Calculated properties

When a nanosheet of MnCoSeTe is calculated with LDA, the average DOS within approximately ±0.2 eV of the Fermi level is 0.925 states/eV per atom, the spin polarization around the Fermi energy is -40.26 % and the maximum local spin moment is 1.370 μB.
We ran PBE on a nanosheet of AgGaSSe (at the lattice parameters of InGaSSe) and found that its average DOS within approximately ±0.2 eV of the Fermi level is 0.625 states/eV per atom.
We ran PBEsol on MgCuGe2O6 [#146] (under an applied pressure of 6 GPa) and found that its average DOS within approximately ±0.2 eV of the Fermi level is 0.392 states/eV per atom, its spin polarization around the Fermi energy is -99.94 % and its maximum local spin moment is 0.620 μB.
When ZrWSe5 [I4mm] is calculated with rSCAN, the average DOS within approximately ±0.2 eV of the Fermi level is 0.539 states/eV per atom.
When WReS6 [P4/m] is calculated with PBE, the average DOS within approximately ±0.2 eV of the Fermi level is 0.357 states/eV per atom.
We ran LDA on Ge3C2 [#44] and found that its average DOS within approximately ±0.2 eV of the Fermi level is 0.146 states/eV per atom.
We ran PBE on cubic perovskite CaMoO3 [Pm-3m] (on the lattice of SrMoO3) and found that its average DOS within approximately ±0.2 eV of the Fermi level is 0.366 states/eV per atom.
We ran PBEsol on Zr2Ni [#140] and found that its average DOS within approximately ±0.2 eV of the Fermi level is 1.026 states/eV per atom and its temperature of fusion (T_fus) is 1293 K. Experiment gives it a melting point of 1383 K (solidus and liquidus determinations).
When GeSi4C4Sn [#156] (ε_biax = +0.75% in the (0001) plane) is calculated with LDA (remark: doubtful), the average DOS within approximately ±0.2 eV of the Fermi level is 0.196 states/eV per atom.
We ran LDA on FePt2Co [#123] and found that its average DOS within approximately ±0.2 eV of the Fermi level is 0.816 states/eV per atom, its avg. Fermi velocity v_F is 3.757 10⁵ m/s, its spin polarization around the Fermi energy is -44.06 % and its maximum local spin moment is 2.963 μB.
When B33 ZrNi [#63] (under an applied pressure of 10 GPa) is calculated with r²SCAN, the average DOS within approximately ±0.2 eV of the Fermi level is 0.570 states/eV per atom and the avg. Fermi velocity v_F is 3.574 10⁵ m/s.
When ZrTiGe2 [#38] (uniaxial strain ε = -1.5% along [100]) is calculated with PBE, the average DOS within approximately ±0.2 eV of the Fermi level is 0.447 states/eV per atom, the E_strain is 1.368 meV atom⁻¹ and the uniaxial normal stress (compression negative) is -1.475 GPa.